Computed values

DFT-PBEsol predicts that Pt2SnSi (space group Pmn21) (+2% biaxial strain in the (001) plane, other dimensions held) (remark: doubtful) has an energy difference ΔE with respect to the unstrained lattice of 14.49 meV/atom.

PET-MAD-S 1.6 (machine-learned potential) predicts that GaAlPSb (space group Cm, monoclinic) has a Voigt–Reuss–Hill shear modulus of 36.93 GPa, a Hill-averaged Young's modulus of 92.87 GPa, a νH of 0.257, a HV (empirical estimate) of 5.576 GPa, a longitudinal acoustic velocity (polycrystalline average) of 5.171 km/s and a vt (polycrystal) of 2.955 km/s.

RPBE gives a sheet of NiO (+2.4% uniaxial strain in its plane, at right angles to a shortest lattice vector) a magnetization M of 0.64 μ_B/atom.

PET-OMat-S (machine-learned potential) predicts that MgLiBi (space group P4/nmm, tetragonal) has a Voigt–Reuss–Hill shear modulus of 15.95 GPa, a Hill-averaged Young's modulus of 41.69 GPa, a C11 of 60.26 GPa, a C12 of 29.71 GPa, a C13 of 21.41 GPa and a C33 of 58.66 GPa.

LAK predicts that CuZnO2 (space group P-4m2) has a density of states within about 0.2 eV of the Fermi energy of 0.378 states/eV per atom, a mean Fermi speed of 2.404 10⁵ m/s, a spin polarization around the Fermi energy of -98.77 % and a max. atomic spin moment ms of 0.622 μB.

HSE06@PBE gives NaLi7O4 (space group P-43m, cubic) (+1.5% shear, axes [110] and [001]) a calculated direct band gap of 6.043 eV.

TPSS predicts that AlB5P6 (space group Cm, monoclinic) (remark: doubtful: it includes the strain energy of another functional's geometry) has an E_f of -0.30 eV/atom.

DFT-PBE gives GaAlAsSb (space group R3m, rhombohedral) a me* of 0.08 mₑ.

PBE+D3 predicts that Al5NP4 (space group Imm2) (+1.6% uniaxial strain along [010]) has a me* of 0.43 mₑ.

PET-OMAD-S (machine-learned potential) predicts that ZnPb4Se5 (space group I-4m2, tetragonal) has a V/N of 34.3 A^3/atom.

DFT-PBEsol gives PdNi3GeSi3 (space group Pm, monoclinic) (at 4 GPa) a density of states within about 0.2 eV of the Fermi energy of 0.324 states/eV per atom.

hybrid DFT (HSE06) gives V2PBr (space group Amm2, orthorhombic) (at 10 GPa) a max. atomic spin moment ms of 2.015 μB.

DFT-PBE predicts that WMo2 (space group Fmmm, orthorhombic) ((001)-plane biaxial strain: -0.75%) (remark: without LO-TO splitting) has a highest-frequency Γ mode without LO–TO splitting of 232 cm⁻¹.

DFT-PBE predicts that MnPtGa (space group P63/mmc) (+1% uniaxial strain along [1-100]) has a magnetization M of 1.14 μ_B/atom. In the lab, unstrained MnPtGa (Ni2In type, P63/mmc) shows a saturation moment per atom of 0.8767 μB (powder, 4 K, VSM magnetometry).

PET-OMAD-S (machine-learned potential) predicts that HfNb3N4 (space group Pm-3m, cubic) has a V/N of 10.7 A^3/atom.

WC gives titanium(IV) oxide (space group P42/mnm, tetragonal) (keeping the SnO2 lattice) a calculated band gap of 1.41 eV. Measurements on unstrained TiO2 (rutile, P42/mnm) find a band gap of 3.0 eV (bulk).

WC predicts that a sheet of ZrS2 (+1.5% uniaxial strain along a shortest lattice vector) has an energy difference ΔE with respect to the unstrained lattice of 1.691 meV/atom and an in-plane uniaxial stress (+ tensile, − compressive) of 1.095 N/m.

rev-vdW-DF2 gives 1T-stannic selenide (space group P-3m1, trigonal) (ε_[1-100] = -2%, uniaxial) a lowest optical phonon frequency at Γ (imaginary shown as negative) of 118.6 cm⁻¹.

DFT (LDA) predicts that pyrite-type CdS2 has an E_f of -0.46 eV/atom.

DFT-PBE predicts that a two-dimensional crystal of cadmium(II) selenide (remark: doubtful) has an ionization potential (IP) of 5.38 eV.

BLYP predicts that cubic potassium cadmium trifluoride (space group Pm-3m, cubic) has a lowest optical phonon frequency at Γ (imaginary shown as negative) of 16.77 cm⁻¹.

DFT-PBE gives Cd2Zn3Se4Te (space group Imm2, orthorhombic) ((001)-plane biaxial strain: -1.5%) a longest Cd bond length in the first coordination shell of 2.808 angstrom and an ε⊥ (normal to the (001) plane) of 1.796 %.

PBE+D3(BJ) gives 1T'-tantalum(IV) telluride (-4.5% axial strain along [100] at fixed cross-section) (remark: doubtful) an energy difference ΔE with respect to the unstrained lattice of 15.09 meV/atom.

DFT-PBEsol gives a sheet of SnSSe (+0.8% biaxial strain in its plane) (remark: doubtful) an ionization potential (IP) of 6.40 eV.

DFT-PBEsol predicts that CsCl-type RhFe has a compression modulus of 226 GPa.

SevenNet-0 (machine-learned potential) gives Ge3Si (space group R3m, rhombohedral) a V/N of 22.6 A^3/atom.

PBE+D3(BJ) predicts that In3Ga3S2Se4 (space group Cm) has a shortest Se nearest-neighbour distance of 2.501 angstrom and a longest Se bond length in the first coordination shell of 2.629 angstrom.

DFT-PBE gives MgZnO2 (space group P3m1, trigonal) a lowest optical phonon frequency at Γ (imaginary shown as negative) of 129.8 cm⁻¹ and an average high-frequency dielectric constant of 3.765.

DFT (LDA) gives Zn4GeSiO8 (space group P3m1, trigonal) (remark: doubtful: it includes the strain energy of another functional's geometry) an E_f of -1.99 eV/atom.

Tersoff (force field) gives GeSi3 (space group Pm, monoclinic) ((001)-plane biaxial strain: -4.5%) an energy difference ΔE with respect to the unstrained lattice of 57.18 meV/atom and an average in-plane stress (σxx + σyy)/2 (tensile > 0) of -10.28 GPa.

DFT (LDA) gives In4PAsSb2 (space group P3m1, trigonal) an E_f of -0.10 eV/atom.

DFT-PBE gives HfZrC2 (space group P4/mmm, tetragonal) (ε_[001] = -0.5%, uniaxial) a mean transverse strain ε_trans of 0.090 %.